Computed values

Within PBEsol, the (001) surface of Cd2SiO4 (space group Fddd) (5.9 Å film) is found to have an IP of 6.81 eV.
The (110) face of MgCd2Te3 (space group Cmc21, no. 36) (13.5 Å thick film) was studied in r²SCAN, where its IP equals 5.80 eV.
A sheet of CuAsF5 (space group C2/c) (2 layers) was studied in r2SCAN+D4 (remark: not the ground state), where its IP equals 8.33 eV.
Within LAK, the (010) surface of GaAlN2 (space group Pna21) (9.4 Å film) is found to have an IP of 6.10 eV.
Within r2SCAN+rVV10, the (311) face of thorium disulfide (space group Fm-3m, no. 225) (11.9 Å thick film) is found to have an IP of 5.69 eV.
A sheet of ZnRe2O8 (space group P-3m1) (2 layers) was studied in HSE06+D3(BJ), where its IP equals 10.00 eV.
Within HSE06, a sheet of Ga2SeS is found to have an IP of 6.49 eV.
The (110) surface of Cs2SiH6 (space group Fm-3m) (11.8 Å film) was studied in HSE06, where its IP equals 4.89 eV.
Within r²SCAN, the (010) face of Rb2PdO2 (space group Cmc21, no. 36) (22.3 Å thick film) is found to have an IP of 1.81 eV.
Within PBEsol, the (11-20) face of In4PSb3 (space group R3m, no. 160) (4.5 Å thick film) is found to have an IP of 4.95 eV.
Within r2SCAN+rVV10, a sheet of Hf2S3Se (space group P21/m) (3 layers) is found to have an IP of 6.33 eV.
The (11-20) face of wurtzite magnesium sulfide (space group P63mc, no. 186) (14.1 Å thick film) was studied in r2SCAN+D4, where its IP equals 6.77 eV.
A sheet of bismuth tellurochloride (space group P63mc, no. 186) (2 ML) was studied in LDA (remark: doubtful), where its IP equals 5.38 eV.
Within HSE06, the (001) face of Tl2ReCl2Br4 (space group C2/m, no. 12) (11.8 Å thick film) (remark: not the ground state) is found to have an IP of 6.74 eV.
Within r²SCAN, a (110) film of In2PSb (roughly 9 angstroms thick) is found to have an IP of 5.07 eV.
The (100) face of Cs3AuGe4 (space group Pmmn, no. 59) (10.7 Å thick film) was studied in r2SCAN+D3(BJ)-ATM, where its IP equals 2.55 eV.
The (001) surface of β-CsBiS2 (space group P21/c) (3.6 Å film) was studied in PBEsol, where its IP equals 4.43 eV.
Within HSE12s, a sheet of NbSe2Cl2 (space group P-1, no. 2) (2 ML) is found to have an IP of 5.92 eV.
A sheet of CaThI6 (space group C2/m, no. 12) (1 monolayer) was studied in r2SCAN+D3(BJ), where its IP equals 6.70 eV.
A sheet of Sn2SSe3 (space group Pmn21, no. 31) (2 ML) was studied in HSEsol (remark: doubtful), where its IP equals 6.54 eV.
The (001) face of rocksalt tin selenide (space group Fm-3m, no. 225) (14.9 Å thick film) was studied in PBEsol+SOC, where its IP equals 4.07 eV. Experimentally, SnSe (orthorhombic (GeS-type, Pnma)) has an ionisation energy of 4.92 eV ((100) face, XPS secondary cut-off).
A sheet of WSTe was studied in LDA, where its IP equals 5.26 eV.
Within HISS, the (11-20) face of Sr2AsI (space group R-3m, no. 166) (9.1 Å thick film) is found to have an IP of 3.96 eV.
The (010) face of Sn3GeSi2 (space group Cm, no. 8) (8.5-Å-thick slab passivated with hydrogen) was studied in HSE06, where its IP equals 4.84 eV.